crystal; space group; case; theory; volume [Å³ per atom]; experiment
eta-AuSn4; Ccce; -1.2% isotropic strain within the (100) plane; GGA-PBE; 26.0; unstrained AuSn4 (Aea2): volume 24.84 Å³/atom (diffraction)
alpha-Sn; Fd-3m; ε_[001] = +0.8%, uniaxial; PET-OMAD-S (machine-learned potential); 34.9; unstrained Sn (Fd-3m): volume 34.19 Å³/atom (diffraction)
ZnIn6GeN8; P3m1; -; GGA-PBE; 15.0; -
Na2Bi2SO3; Imm2; -; MACE-MPA-0+D3(BJ) (machine-learned potential); 19.3; -